First-principles data

## KLiCdO2 (C2/m, monoclinic)
r2SCAN results
remark: doubtful
hole mass (harmonic mean over directions): 2.308 m_e

## ZrPd2Cu (Pmmn, orthorhombic), (100) facet, 6.8 Å thick film
r2SCAN+SOC results
remark: doubtful: it includes the strain energy of another functional's geometry
surface energy: 1.6 J/m²

## PdCu (R-3m)
HSE06 results
density of states within about 0.2 eV of the Fermi level: 0.323 states/eV per atom
mean Fermi velocity: 8.477 10⁵ m/s

## BiTeO4 (P1, triclinic), Sb-for-Te substitution (Sb(Te)) (3-fold site), 1-in-8 replacement
OFR2 results
net spin moment of the cell: 1 μB
largest spin moment on one atom: 0.242 μB

## CdSbSe2I (C2/m, monoclinic)
r2SCAN+SOC results
mean electron effective mass: 0.31 electron masses

## Lu5Ir2 (C2/c), (001) surface, 10.4 Å film
HISS results
remark: doubtful: it includes the strain energy of another functional's geometry
surface energy: 1.4 J/m²

## Cu2ZrS3 (C2/m, monoclinic), (110) facet, 10.9 Å thick film
mBEEF results
electron affinity: 4.6 eV

## copper indium telluride (I-42d, tetragonal), Br-for-Te substitution (Br(Te)), 1-in-16 replacement
r2SCAN results
lattice constant a: 6.251 Å
lattice constant c: 12.52 Å
mean distance from the doped site to its 4 nearest neighbours: 2.837 Å
change in volume per atom: 0.790 %

## MgZn2O3 (P3m1, trigonal), Ag-for-Zn substitution (Ag(Zn)) (site 4 of 4), 1-in-16 replacement
PET-OMat-S (machine-learned potential) results
substitution energy: 3.6 eV

## V4AgS8 (I-4m2, tetragonal), (001) facet, 9.6 Å thick film
HSE06 results
net magnetic moment: 0.5 μB per atom

## Mn4AlC2As (P-6m2, hexagonal), (11-20) facet, 5.8 Å thick film
HSE06 results
remark: doubtful: it includes the strain energy of another functional's geometry
surface energy: 1.4 J/m²

## Sr2InSn (P21/m, monoclinic), Hf-for-Sr substitution (Hf(Sr)) (next to 4 In and 3 Sn), 1-in-16 replacement
PBEsol results
density of states within about 0.4 eV of the Fermi level: 0.555 states/eV per atom

## Hf2TeSe7 (Pm, monoclinic)
r2SCAN+SOC results
formation energy: -0.8 eV per atom

## NbVO5 (P21/m, monoclinic), (010) facet, 9.2 Å thick film
r2SCAN results
surface energy: 0.8 J/m²

## half-Heusler NiMnSb
BLYP results
density of states within about 0.4 eV of the Fermi level: 0.301 states/eV per atom
spin polarisation near the Fermi level: 73.58 %
largest spin moment on one atom: 3.645 μB
expt.: ordered moment = 3.85 μB (for Mn, XMCD sum rules)

## GaAl7P8 (P-42m, tetragonal), Hg-for-Al substitution (Hg(Al)) (site 2 of 4), 1-in-14 replacement
r2SCAN results
lattice constant a: 5.472 Å
lattice constant c: 11.09 Å
mean distance from the doped site to its 4 nearest neighbours: 2.532 Å
change in volume per atom: 1.124 %

## PtPd4Cu4 (I4/mmm, tetragonal)
rev-vdW-DF2 results
density of states within about 0.2 eV of the Fermi level: 0.832 states/eV per atom

## Sc2InN3 (P2/m, monoclinic), neutral In antisite on the Sc site (In(Sc)) (site 1 of 3), 24 atoms/cell
HSE06 results
computed widest gap near the Fermi level: 2.457 eV
computed gap between filled and empty levels: 2.457 eV

## FeCo2Ni2 (R-3m), (0001) surface, 10.1 Å film
r2SCAN results
work function: 5.1 eV

## TiRu5Si4 (P4/mmm), As substituting for Si (site 2 of 2), 1 in 16
r2SCAN results
lattice constant a: 2.954 Å
lattice constant c: 14.73 Å
mean distance from the doped site to its 8 nearest neighbours: 2.569 Å
change in volume per atom: 0.769 %

## ScCr5 (C2/m, monoclinic)
r2SCAN results
density of states within about 0.4 eV of the Fermi level: 0.911 states/eV per atom

## Ag2SnSe3 (Cmc21)
HSE06 results
lattice constant a: 12.87 Å
lattice constant b: 7.488 Å
lattice constant c: 7.026 Å
density: 5.604 g/cm³
mean distance to the nearest neighbour: 2.566 Å
shortest distance between two atoms: 2.499 Å
expt.: Ag2SnSe3 (cubic): density = 7.02 g/cm³ (synthesized at 6.5 GPa and 1000 C)

## Y6GaSn2 (P-62m, hexagonal), (10-10) facet, 21.3 Å thick film
HSE06 results
density of states within about 0.2 eV of the Fermi level: 0.931 states/eV per atom

## MgCdZn2O4 (P-42m)
r2SCAN results
lattice constant a: 4.697 Å
lattice constant c: 4.645 Å

## Y3AuAl3Si2 (P-62m, hexagonal), (10-10) facet, 12.0 Å thick film
HSE06 results
remark: doubtful: it includes the strain energy of another functional's geometry
surface energy: 1.1 J/m²

## CsRbHgF6 (P3m1, trigonal), neutral Rb self-interstitial (Rb(i)), relative to the pure elements, supercell of 27 atoms
optB86b-vdW results
remark: doubtful: it includes the strain energy of another functional's geometry
formation energy: -3.6 eV

## Pb5S3SeTe (Imm2), (100) surface, 4.3 Å film
HISS+SOC results
remark: doubtful: it includes the strain energy of another functional's geometry
surface energy: 0.1 J/m²

## Cd2Hg3S3Se2 (Imm2, orthorhombic), (010) facet, 4.2 Å thick film
HSE06 results
ionization potential: 6.0 eV

## Y3Zn2Al3 (Cmcm, orthorhombic)
r2SCAN results
volume: 22 Å³ per atom

## TiPd2 (I4/mmm, tetragonal), Li-for-Pd substitution (Li(Pd)), 1-in-18 replacement
rVV10 results
density of states within about 0.4 eV of the Fermi level: 0.647 states/eV per atom

## CoAu2In2 (P3m1, trigonal), Li-for-Au substitution (Li(Au)) (11-fold site), 1-in-12 replacement
r2SCAN results
lattice constant a: 4.485 Å
lattice constant c: 5.578 Å
mean distance from the doped site to its 11 nearest neighbours: 2.847 Å

## beta-niobium subcarbide (P-31m, trigonal), (10-10) facet, 10.9 Å thick film
r2SCAN results
computed band gap: 0.0 eV
expt.: bulk NbC0.5 (alloy, orthorhombic): band gap = 0 eV (a metal, no gap)